Calculated properties

VNi3Te8, sheet, +2.25% biaxial strain in its plane by hybrid DFT (HSE06) -> net magnetic moment μ 0.1 μB per atom
C4 Cs4 Cu1 Rh1 (P-3m1, trigonal), +1.5% equibiaxial strain in (11-20) by DFT (PBEsol) -> computed E<sub>g</sub> (direct) 0.990 eV
As2 Ga6 In1 Sb5 (R3m, rhombohedral) by DFT (PBEsol) -> cell volume per atom 28 A^3/atom
TaNbO4 (Cmmm) by SevenNet-0 (machine-learned potential) -> VRH shear modulus G 69.25 GPa, polycrystalline Young's modulus (Hill) 187.6 GPa
Ca2 Hf1 O6 Sn1 (Fm-3m, cubic), constrained to the Sr<sub>2</sub>HfSnO<sub>6</sub> lattice by HSE06@PBE -> computed E<sub>g</sub> (direct) 5.203 eV
cubic HfO<sub>2</sub> (Fm-3m, cubic) by DFT (PBE) -> density 10.65 g/cm^3 [experimental value: density = 10.43 g/cm³ (cubic)]
Bi1 Sb3 Te6, freestanding sheet, isotropic in-plane strain of +1% by DFT (PBEsol) -> mean nearest-neighbor separation 3.010 angstrom, thickness t measured between outermost atomic centres 7.324 angstrom, minimum first-shell distance around Sb 2.942 angstrom, longest Sb bond length in the first coordination shell 3.191 angstrom
Co1 Sn1 (P6<sub>3</sub>/mmc, hexagonal) by WC -> net magnetic moment μ 0.4 μB per atom
Ge6 Mn6 Sc1 (P6/mmm, hexagonal) by DFT (PBE) -> cell volume per atom 14 A^3/atom [experimental value: volume = 14.33 Å³/atom (diffraction)]
Al1 Ga1 In1 P3 (P3m1, trigonal), +1% equibiaxial strain in (0001) by DFT (PBEsol) -> strain along the (0001) plane normal -0.526 %
ordered GaP<sub>0.5</sub>As<sub>0.5</sub> (Cmm2, orthorhombic), -2% [100] uniaxial strain by GLLB-SC -> computed E<sub>g</sub> (direct) 1.884 eV [experimental value: GaP0.5As0.5 (alloy, F-43m): smallest direct gap = 2.04 eV (polycrystal, 1e+17 carriers per cm³, 300 K, electroreflectance)]
O1 Pb1 (Pmn2<sub>1</sub>, orthorhombic), +1.6% biaxial strain in (010), no Poisson relaxation by PBE0@PBE (remark: doubtful: the step to a band edge, which was taken from another method's bands, may not hold here) -> computed energy band gap 3.3 eV [experimental value: unstrained O1 Pb1 (α-O1 Pb1 litharge, tetragonal, P4/nmm): band gap = 1.92 eV]
Cd1 Mn1 S2 (P3m1, trigonal) by DFT (PBEsol) (remark: not the ground state) -> cell volume per atom 23 A^3/atom
NaLaHf2O6 (P4/mmm) by DFT (PBE) (remark: doubtful) -> m<sub>e</sub>* 1.30 m_0
O3 Rb2 Sn2 (R-3m, rhombohedral), +0.5% equibiaxial strain in (0001) by DFT (PBE) -> computed energy band gap 1.2 eV
CsCdBr3 (P63/mmc), -0.5% uniaxial strain along [0001] by DFT (r2SCAN) -> m<sub>e</sub>* 0.33 m_0